Simulation summary

At the HSE06 level, monoclinic zinc tungsten oxide shows a calculated minimum direct energy gap of 4.54 eV.
According to r²SCAN0, NaCl-type barium monosulfide has a calculated minimum direct energy gap of 4.17 eV. In experiments on it, the smallest direct gap is 3.94 eV (NaCl type, single crystal, 2 K, direct gap at X point).
According to HSEsol, barium magnesium tantalum oxide (P-3m1) has a calculated minimum direct energy gap of 5.05 eV.
At the r²SCAN+D3 level, chalcopyrite ZnSiAs2 (I-42d) shows a calculated minimum direct energy gap of 1.40 eV. In experiments on it, the smallest direct gap is 2.12 eV (300 K, reflectance spectra).
According to HSE06, rutile ZnF2 (P42/mnm) has a calculated minimum direct energy gap of 6.10 eV. In experiments on ZnF2 (P42/mnm), the band gap is 7.0 eV.
According to G0W0 from r²SCAN, Ga4SnSe7 (Pc) (structure from r2SCAN with the rVV10 vdW correction) has a calculated minimum direct energy gap of 3.09 eV. As measured, it has a band gap of 2.55 eV (monoclinic, single crystal).
At the DD-RSH-CAM with spin-orbit coupling level, tetragonal thallium monosulfide (I4/mcm) (structure from r2SCAN with the rVV10 vdW correction) shows a calculated minimum direct energy gap of 1.33 eV. Measurements on TlS (TlS II, α-NaFeO2 type, R-3m) find an optical gap of 1.0 eV (298 K, high-pressure phase retained at ambient pressure, uncertainty 0.1 eV, optical absorption).
At the mBJ level, 1T-zirconium disulphide (structure from r2SCAN with the rVV10 vdW correction) shows a calculated minimum direct energy gap of 1.88 eV.
According to mTASK, CsSbSe2 (P21/c) (structure from r2SCAN with the rVV10 vdW correction) has a calculated minimum direct energy gap of 2.50 eV.
According to HSE06, Ca2AlTaO6 (P21/c) has a calculated minimum direct energy gap of 6.00 eV.
At the PBE0 level, diamond-cubic germanium (Fd-3m) (single point on the r2SCAN geometry) shows a calculated minimum direct energy gap of 1.32 eV.
According to r²SCAN0, Cs2HgSe2 (Pbam) has a calculated minimum direct energy gap of 3.75 eV. Measurements on it find an optical gap of 3.0 eV (at an unstated temperature, by diffuse reflectance, on a powder).
According to r²SCAN0, neodymium aluminum oxide perovskite (R-3c) (remark: 4f levels left out) has a calculated minimum direct energy gap of 6.89 eV.
According to G0W0 from HSE06, chalcopyrite manganese germanium diarsenide (single point on the r2SCAN geometry) has a calculated minimum direct energy gap of 2.01 eV.
At the BLYP level, CsTmZnTe3 (Cmcm) (remark: 4f levels left out) shows a calculated minimum direct energy gap of 1.45 eV.
At the an optimally tuned hybrid with spin-orbit coupling level, Ba3InS4Cl (I4/mcm) (on the r2SCAN+rVV10 structure) shows a calculated minimum direct energy gap of 4.71 eV.